Simulation summary

At the HSE level, Nb2Ni in Fmmm shows a volume of 15.2 Å³/atom. At the HSE level, titanite-type CaGe2O5 in C2/c (+2% biaxial strain in the (001) plane) shows a theoretical band gap of 4.39 eV. According to r2SCAN+D3(BJ), Sr2ZnO3 in Pnma (+2% biaxial strain in the (100) plane, other dimensions held) has a theoretical smallest direct gap of 3.062 eV. According to r²SCAN, CdZn5S4Se2 in P3m1 (at 1 GPa) has a change in volume of -1.377 %. According to r²SCAN, SrCu2SiS4 in I-42m has a lattice constant a of 6.208 Å, a lattice constant c of 8.194 Å, a density of 3.902 g/cm³, a mean distance to the nearest neighbour of 2.294 Å, a shortest distance from S to its first shell of neighbours of 2.126 Å and a longest distance from S to its first shell of neighbours of 2.382 Å. In the lab, SrCu2SiS4 (trigonal) shows a density of 3.825 g/cm³ (from X-ray cell). At the HISS level, yttrium niobate in P2/c (uniaxially strained by +2.4% along [100], zero transverse strain) shows a theoretical smallest direct gap of 6.274 eV, an energy relative to the unstrained cell of 7.223 meV/atom and a uniaxial stress, positive in tension of 7.911 GPa. Measurements on unstrained YNbO4 (C2/c) find a band gap of 4.4 eV (transmittance). At the LC-ωPBE level, MgVO2 in C2/m (uniaxially strained by +2% along [100], zero transverse strain) shows a net magnetic moment of 0.00 μB/atom. At the HISS level, NaH3N3C3O3Cl in R3m (-2.25% biaxial strain in the (0001) plane, other dimensions held) shows a theoretical band gap of 7.35 eV. At the HSE level, BaLaN in P4/nmm shows a theoretical band gap of 0.00 eV. At the r2SCAN+rVV10 level, 3R-tungsten disulfide in R3m (+1.2% uniaxial strain parallel to [1-100]) shows a theoretical smallest direct gap of 1.906 eV. In experiments on unstrained WS2 (3R, R3m), the smallest direct gap is 2.06 eV (77 K, A exciton transition energy, exciton binding not added). At the PET-MAD-S 1.6 (machine-learned potential) level, GaAl2P2As in I-4m2 (remark: without LO-TO splitting) shows a highest zone-center phonon frequency of 444 cm-1. At the GGA-PBEsol level, NaAgHgGeSSe3 in P1 (-2% biaxial strain in the (010) plane) shows a lowest optical phonon at the zone centre (negative if imaginary) of 26.30 cm⁻¹. According to r²SCAN, AgCuSc2Se4 in I-42m (+0.75% uniaxial strain along [001]) has a lowest optical phonon at the zone centre (negative if imaginary) of 27.34 cm⁻¹, a mean electronic relative permittivity of 7.182 and a long-wavelength refractive index (mean over directions) of 2.680. According to HSE, LiAgGa2Te4 in I-4 (+3.6% uniaxial strain parallel to [110]) has a theoretical band gap of 1.85 eV. According to r²SCAN, NiAgSn in I4/mmm has a density of states within about 0.2 eV of the Fermi level of 0.637 states/eV per atom. According to HSE, K2PbHfTe4 in P2/m (at 1 GPa) has a lowest optical phonon at the zone centre (negative if imaginary) of 37.83 cm⁻¹.